DFT results

Formula, Space group, Functional, Incompressibility [GPa], measured
MgRuO4, P2/c, r²SCAN, 146, -
Hf2Pd2Au, Cmcm, r²SCAN, 163, -
ikunolite (Bi4S3), R-3m, r2SCAN+rVV10, 37, -
K3NdSb2O6, P-3m1, r²SCAN, 42, -
MoCoB2, Pnma, r²SCAN, 310, -
FeNi5, Cmmm, r²SCAN, 213, -
Ag2CdZn3Ga2S8, P-4, r2SCAN+rVV10, 75, -
Ge3Te4, R-3m, r²SCAN, 29, -
Rb5CuO2S, P4/mmm, r2SCAN+rVV10, 27, -
cubic Laves phase LaIr2, -, r²SCAN, 187, -
LaZnGa3, I4mm, r²SCAN, 76, -
DyTh3Pd12, P-3m1, r²SCAN, 148, -
Ba3Lu2O6, P42/ncm, r²SCAN, 95, -
LaRuGe3, I4mm, r²SCAN, 105, -
Ca3CdSn3, C2/m, r²SCAN, 43, -
CaPtSn, Pnma, r²SCAN, 89, -
CaCuO2, P4/mmm, r2SCAN+U, 136, bulk modulus = 96 GPa
Cu3VTe2S2, Cmm2, r2SCAN+rVV10, 44, -
Y3Ni4Ga4, Immm, r²SCAN, 103, -
Fe2CrAl, F-43m, r²SCAN, 128, -
ZnIn2GeN4, I-42m, r²SCAN, 158, -
Sc2HfN2, Immm, r²SCAN, 168, -
AcNiZn2, Pnma, r²SCAN, 67, -
Na5Ca2, R-3m, r²SCAN, 10, -